Computed values

Compound; Symmetry; Functional; Remark; Result; experiment
elpasolite Cs2NaBiCl6; -; revTPSS; -; lattice constant a 10.981 Å; a = 10.839 Å (cubic double perovskite, single crystal, 300 K, X-ray diffraction)
orthorhombic LaInO3; Pnma; HSE06; -; "lattice constant a 5.939 Å; lattice constant b 8.240 Å; lattice constant c 5.712 Å"; a = 5.932, b = 8.214, c = 5.718 Å (powder XRD, on the paper's own axes)
antifluorite Rb2O; Fm-3m; vdW-DF2; -; lattice constant a 6.948 Å; a = 6.74 Å (fluorite, X-ray diffraction)
Heusler Ni2TiAl; -; r2SCAN0; -; lattice constant a 5.824 Å; a = 5.87 Å
filled skutterudite CeRu4P12; -; PBE; -; lattice constant a 8.086 Å; a = 8.038 Å (filled skutterudite)
cesium thulium zinc telluride CsTmZnTe3; Cmcm; AM05; -; "lattice constant a 4.334 Å; lattice constant b 17.194 Å; lattice constant c 11.450 Å"; a = 4.347, b = 16.712, c = 11.516 Å (153 K, diffraction, on the paper's own axes)
hcp Ru; P63/mmc; rev-vdW-DF2; -; "lattice constant a 2.709 Å; lattice constant c 4.273 Å"; a = 2.71, c = 4.28 Å (hcp, 298 K)
rhodium sulfide Rh2S3; Pbcn; HSE06+D3; -; "lattice constant a 8.347 Å; lattice constant b 5.910 Å; lattice constant c 6.070 Å"; a = 8.462, b = 5.985, c = 6.138 Å (diffraction, on the paper's own axes)
Ba-Sn compound BaSn5; P6/mmm; r2SCAN+D3; -; "lattice constant a 5.362 Å; lattice constant c 7.150 Å"; a = 5.368, c = 7.097 Å (hexagonal, AlB2-derived variant, 300 K, powder x-ray diffraction with Si internal standard)
FeAl2O4; Fd-3m; BEEF-vdW; -; lattice constant a 8.233 Å; a = 8.135 Å (hercynite (spinel))
half-Heusler TiPtSn; F-43m; PBE; -; lattice constant a 6.230 Å; a = 6.16 Å (diffraction)
monoclinic ZnAs2; -; vdW-DF-cx; -; "lattice constant a 9.246 Å; lattice constant b 7.670 Å; lattice constant c 8.014 Å; cell angle β 102.53 degrees"; a = 9.287, b = 7.691, c = 8.01 Å (X-ray diffraction, on the paper's own axes)
ordered In0.5Al0.5P; I-42d; r²SCAN; -; "lattice constant a 5.686 Å; lattice constant c 11.316 Å"; -
thallium mercury sulfide Tl2Hg3S4; C2/c; PBE; it relaxed far from the starting structure; "lattice constant a 12.115 Å; lattice constant b 6.765 Å; lattice constant c 13.791 Å; cell angle β 109.32 degrees"; -
K3Nb2AsSe11; Cc; HSEsol; -; "lattice constant a 14.853 Å; lattice constant b 13.003 Å; lattice constant c 9.849 Å; cell angle β 99.79 degrees"; -
Ca-Mg compound CaMg2; P63/mmc; revTPSS; -; "lattice constant a 6.228 Å; lattice constant c 10.002 Å"; a = 6.22, c = 10.1 Å (MgZn2 type (C14))
Ce-Rh compound CeRh3; Pm-3m; LAK; -; lattice constant a 4.113 Å; a = 4.012 Å (Cu3Au type)
monoclinic CrCl3; -; HSE06+D3; D3 may have made this false; "lattice constant a 5.924 Å; lattice constant b 10.259 Å; lattice constant c 6.018 Å; cell angle β 108.61 degrees"; a = 5.958, b = 10.333, c = 6.11 Å (powder X-ray diffraction with Si standard, on the paper's own axes)
lanthanum magnesium titanium oxide La2MgTiO6; P21/c; PBEsol; -; "lattice constant a 5.525 Å; lattice constant b 5.575 Å; lattice constant c 9.569 Å; cell angle β 125.15 degrees"; a = 5.564 Å (powder XRD, on the paper's own axes)
low-temperature GeS2; Fdd2; r2SCAN+D4; -; "lattice constant a 11.759 Å; lattice constant b 22.551 Å; lattice constant c 6.937 Å"; a = 11.66, b = 22.34, c = 6.86 Å (diffraction, on the paper's own axes)
SbSBr; Pnma; PBEsol; -; "lattice constant a 8.147 Å; lattice constant b 3.912 Å; lattice constant c 9.893 Å"; a = 8.2, b = 3.95, c = 9.7 Å (diffraction, on the paper's own axes)
Rb3Ta2AsS11; Cc; vdW-DF-cx; -; "lattice constant a 14.412 Å; lattice constant b 12.776 Å; lattice constant c 9.541 Å; cell angle β 98.97 degrees"; -
Ba3P3O10Cl; Pca21; LAK; -; "lattice constant a 14.319 Å; lattice constant b 5.636 Å; lattice constant c 14.220 Å"; a = 14.277, b = 5.597, c = 14.159 Å (293 K, diffraction, on the paper's own axes)
K2Mg(CO3)2; R-3m; r2SCAN0; -; "lattice constant a 5.121 Å; lattice constant c 17.179 Å"; a = 5.155, c = 17.31 Å (298 K, synchrotron powder XRD)